1. Ti2PtAl3 (No. 166): SevenNet-0 (machine-learned potential) bulk elastic modulus 143 GPa
2. tungsten(IV) oxide (No. 225): MS-B86bl density of states within about 0.2 eV of the Fermi energy 1.516 states/eV per atom, mean magnitude of the group velocity on the Fermi surface 1.985 10⁵ m/s
3. GaAl2P2Sb (No. 119), +2% biaxial strain in the (001) plane: PET-OMat-S (machine-learned potential) lattice thermal conductivity at 300 K, averaged over x, y and z 22.40 W/(m K), lattice contribution to the thermal conductivity normal to the c axis at 300 K 27.02 W/(m K), direction-averaged lattice contribution to the thermal conductivity at 300 K with every element isotopically pure 22.96 W/(m K)
4. ZrTiSi (No. 139), +2.4% biaxial strain in the (001) plane: DFT (LDA) density of states within about 0.2 eV of the Fermi energy 0.982 states/eV per atom, strain energy per atom 17.40 meV atom⁻¹, mean in-plane normal stress in the tension-positive convention 6.596 GPa
5. SrRu2SiP (No. 107): revTPSS density of states within about 0.2 eV of the Fermi energy 0.453 states/eV per atom
6. PbTiSe3 (No. 2): DFT-r2SCAN calculated band gap E_g 0.00 eV
7. Cu2InAlS3Se (No. 1): DFT-PBEsol cell volume per atom 20.1 A^3/atom
8. GaAl2As3 (No. 157): TPSS (remark: doubtful: it includes the strain energy of another functional's geometry) ΔE_f -0.43 eV per atom
9. Rh2FeAl (No. 123): DFT-HSE06 ΔE_f -0.96 eV per atom
10. VCrNi8 (P4/m): optB88-vdW density of states within about 0.2 eV of the Fermi energy 1.331 states/eV per atom
11. BaSrAu4Ag2Zn4 (No. 12): DFT-HSE06 density of states within about 0.4 eV of the Fermi energy 0.314 states/eV per atom
12. GaAl4As5 (No. 44): r²SCAN+D4 hole conductivity effective mass (directional harmonic mean) 0.243 m_e
13. Li2ZnSiS4 (No. 31): PET-OMat-S+D3(BJ) (machine-learned potential) cell volume per atom 18.7 A^3/atom
14. MgHgZn2S4 (No. 160): TASK hole conductivity effective mass (directional harmonic mean) 0.581 m_e
15. Ba5Sb2OTe (No. 123): DFT-HSE06 (remark: without LO-TO splitting) highest-frequency Γ mode without LO–TO splitting 221 cm-1
16. anti-ThCr2Si2-type Gd2BiO2, +0.5% uniaxial strain along [001]: DFT-HSE06 calculated band gap E_g 0.00 eV
17. Mg2CdI6 (No. 12): r²SCAN+D4 average electron effective mass 0.81 m_e
18. CsRb3Sb2F10 (No. 38): DFT-r2SCAN Cs–neighbour distance averaged over the 5 closest atoms 2.906 angstrom
19. Sc2SeP (R-3m): SCAN+rVV10 density of states within about 0.2 eV of the Fermi energy 0.382 states/eV per atom, mean magnitude of the group velocity on the Fermi surface 5.692 10⁵ m/s
20. Sr3TiAl2O9 (P-3m1): SG4 cell volume per atom 11.2 A^3/atom
21. CaSr2InO (No. 123): MACE-MPA-0 (machine-learned potential) highest phonon frequency at q = 0 for the cell used in the calculation 301.2 cm-1
22. Zr2Ni2GaSb (No. 122): GAM cell volume per atom 18.4 A^3/atom
23. BaSnSb2O8 (No. 164): DFT-r2SCAN cell volume per atom 17.8 A^3/atom
24. copper(II) telluride (No. 136): DFT-HSE06 cell volume per atom 25.3 A^3/atom [experiment: CuTe (Pmmn): volume 22.45 Å³/atom (diffraction)]
25. ZrSn2S4Se2 (No. 156): r²SCAN+D3(BJ) (remark: without LO-TO splitting) highest-frequency Γ mode without LO–TO splitting 349 cm-1
26. ZrTi2N3 (R32): MACE-MPA-0 (machine-learned potential) elastic tensor component C44 116.4 GPa, Hill-averaged Poisson ratio 0.245, polycrystalline P-wave velocity 8.669 km/s, transverse elastic wave velocity in the polycrystal 5.038 km/s, θ_D from elastic constants 762.5 K
27. CdSnS2 (No. 12): HSEsol cell volume per atom 21.7 A^3/atom
28. Ba3CaS4 (No. 123), on the lattice of Ba3CaSe4: DD-RSH-CAM calculated lowest direct bandgap 4.035 eV
29. Ca2AuCu3 (No. 8), on the lattice of Ca2AuZn3: BEEF-vdW density of states within about 0.2 eV of the Fermi energy 0.391 states/eV per atom
30. ferruccite (sodium fluoborate) (No. 63): DFT-PBEsol calculated band gap E_g 7.93 eV
31. scheelite-type barium tungsten oxide, -3% biaxial strain in the (001) plane, other dimensions held: DFT-r2SCAN (remark: without LO-TO splitting) highest-frequency Γ mode without LO–TO splitting 955 cm-1 [experiment: unstrained BaWO4 (I41/a): highest zone-centre phonon 925 cm⁻¹ (spontaneous Raman)]
32. Ni2SnPb7 (No. 5): DFT-r2SCAN (remark: doubtful: the cell and its end members may not have kept one structure) NiSn4–NiPb4 mixing energy (I4/mmm endmembers as reference) 3.341 meV atom⁻¹